First-principles data

When Ni5CoSi2Ge (Amm2) is calculated with revPBE, the theoretical band gap is 0.0 eV.
Measurements on unstrained ZrSe3 (ZrSe3 type, P21/m) find an optical gap of 1.2 eV (optical absorption). We ran rev-vdW-DF2 on zirconium triselenide (ZrSe3) (P2_1/m) (uniaxial strain ∥ [100]: +0.75%) (remark: doubtful: the gap is so narrow that the bands may be crossed or inverted) and found that its theoretical band gap is 0.1 eV.
We ran PBEsol on Sn2GeSiSe8 (Cmm2) and found that its theoretical band gap is 0.0 eV.
When BaPbZr2O6 (Pmm2) (+3% [001] uniaxial strain, lateral dimensions fixed) is calculated with HSE06@PBE, the theoretical band gap is 4.9 eV.
Experiment gives PbS0.5Se0.5 (alloy, Fm-3m) a band gap of 0.33 eV (300 K). When Pb2SSe (R-3m) is calculated with PBE0, the theoretical band gap is 1.2 eV.
When HfSnS3Se (P3m1) is calculated with r2SCAN+D3(BJ), the theoretical band gap is 1.1 eV.
We ran PBE on Pt2LiIn (P4/mmm) and found that its theoretical band gap is 0.0 eV.
Measurements on MgGeN2 (Pna21) find a band gap of 4.28 eV (film, optical transmittance). We ran HSE06 on magnesium germanium nitride (MgGeN2) (P2_1/c) and found that its theoretical band gap is 3.7 eV.
When In5AlP2As4 (Pm) (-2.4% (001) biaxial strain, out-of-plane dimension fixed) is calculated with r²SCAN, the theoretical band gap is 0.6 eV.
We ran revPBE+SOC on Li2InPTe (P4/mmm) and found that its theoretical band gap is 0.0 eV.
Experimentally, Mg0.5Zn0.5O (alloy) has a band gap of 4.5 eV (film). When MgZnO2 (R3m) is calculated with r2SCAN+rVV10, the theoretical band gap is 2.1 eV.
In experiments on KO4Cl (Pnma), the band gap is 6.0 eV (approximate value). When KO4Cl (F-43m) is calculated with PBEsol+D3(BJ), the theoretical band gap is 5.1 eV.